## GeSiO4 (C2221), (110) surface, 15.2 Å film
LDA results
calculated electronic band gap: 4.0 eV

## ordered Mo0.5W0.5Se2 (No. 12)
HSE06@PBE results
calculated electronic band gap: 1.2 eV
experiment: Mo0.5W0.5Se2 (monolayer, P63/mmc): optical gap 1.57 eV (monolayer, 300 K, photoluminescence)

## gallium indium oxide GaInO3 (No. 161)
HSE06 results
calculated electronic band gap: 3.1 eV
experiment: GaInO3 (β-Ga2O3 type, C2/m): band gap 3.3 eV (approximate)

## InB2N3 (Cm)
rSCAN results
calculated electronic band gap: 2.7 eV

## (10-10) wurtzite indium(III) phosphide surface, 14.3-Å-thick slab
PBE+D3 results
calculated electronic band gap: 1.0 eV
experiment: InP (P63mc): band gap 1.42 eV (nanostructure, 300 K, photoluminescence)

## AlTaO4 (aluminium tantalate) (No. 12), (100) facet, 11.6-Å-thick slab
HSE06@PBE results
calculated electronic band gap: 5.9 eV

## spinel hafnium(IV) nitride
PBE results
calculated electronic band gap: 0.9 eV
experiment: Hf3N4 (I-43d): band gap 2.05 eV (soft X-ray absorption and emission spectroscopy)

## magnesium tin oxide MgSn2O3 (No. 11)
PBE0@PBE results
calculated electronic band gap: 2.1 eV

## orthorhombic palladium disulfide, ultrathin sheet, 2 ML
rev-vdW-DF2 results
calculated electronic band gap: 0.7 eV
experiment: bulk PdS2 (Pbca): band gap 0.7 eV

## Mn2PdNi (P4/mmm), (110) surface, 4.1 Å film
PBEsol results
calculated electronic band gap: 0.0 eV

## zinc-blende HgSe (F-43m), (110) surface, 20.0 Å film
HSE06 results
calculated electronic band gap: 0.5 eV
experiment: bulk HgSe (F-43m): band gap 0.0 eV (zero-gap material)

## (110) chalcopyrite silver indium telluride surface, 6.8-Å-thick slab
WC results
calculated electronic band gap: 1.0 eV
experiment: bulk AgInTe2 (chalcopyrite, I-42d): band gap 0.96 eV

## In2GaAlP3Sb (Pmm2)
HSE06 results
calculated electronic band gap: 1.0 eV

## NiFe intermetallic (No. 166), (10-10) facet, 5.7-Å-thick slab
PBEsol results
calculated electronic band gap: 0.0 eV

## (10-10) wurtzite cadmium sulphide surface (No. 186), 7.3-Å-thick slab
GLLB-SC results
calculated electronic band gap: 3.0 eV
experiment: bulk CdS (P63mc): band gap 2.58 eV (at 1.3 K)

## Mg4CdS5 (I-4m2), (100) surface, 4.0 Å film
r2SCAN+rVV10 results
calculated electronic band gap: 3.4 eV